Calculated properties

According to PET-OMat-S (machine-learned potential), Co3Pd4Ni (No. 25) (-0.5% uniaxial deformation along [010]) has a volume of 13.3 Å³ per atom. At the HSE06 hybrid DFT level, NbVO4 (Pmn21) (remark: doubtful) shows a calculated band-gap energy of 1.46 eV. At the HSE06 hybrid DFT level, NbTi2SSe5 (No. 156) ((0001) plane strained biaxially by +3%) shows a calculated band-gap energy of 0.00 eV. According to r2SCAN meta-GGA, ordered Ge0.25Si0.75 (No. 156) has a volume of 20.7 Å³ per atom. At the r2SCAN meta-GGA level, TaPt2S4Te2 (No. 12) ((001) biaxial strain, ε_∥ = +4.5%, ε_⊥ = 0) shows a N(E) within ~0.2 eV of E_F of 0.499 states/eV per atom, an E(ε) − E(0) of 41.28 meV atom⁻¹ and a direction-averaged in-plane stress σ_ip (positive for tension) of 5.828 GPa. At the r2SCAN meta-GGA level, ordered Si0.5Sn0.5 (No. 186) shows an arithmetic mean of the Voigt and Reuss shear moduli of 42.05 GPa, a modulus of elasticity (Hill average) of 103.3 GPa, a second-order elastic constant C11 of 124.3 GPa, a second-order elastic constant C12 of 38.45 GPa and a second-order elastic constant C13 of 27.38 GPa. At the r2SCAN meta-GGA level, YbCo2Ga2 (No. 139) ((001) plane strained biaxially by -3%) (remark: doubtful: the average over energy may be far from the value at the Fermi level itself, and can even change the other way) shows a N(E) within ~0.2 eV of E_F of 1.868 states/eV per atom. According to HSE06+D3(BJ), C2H4N4 (No. 14) (under 1.5 GPa) has a volume of 9.6 Å³ per atom. Experimentally, C2H4N4 (P21/c) at ambient pressure has a volume of 8.89 Å³/atom (293 K, diffraction).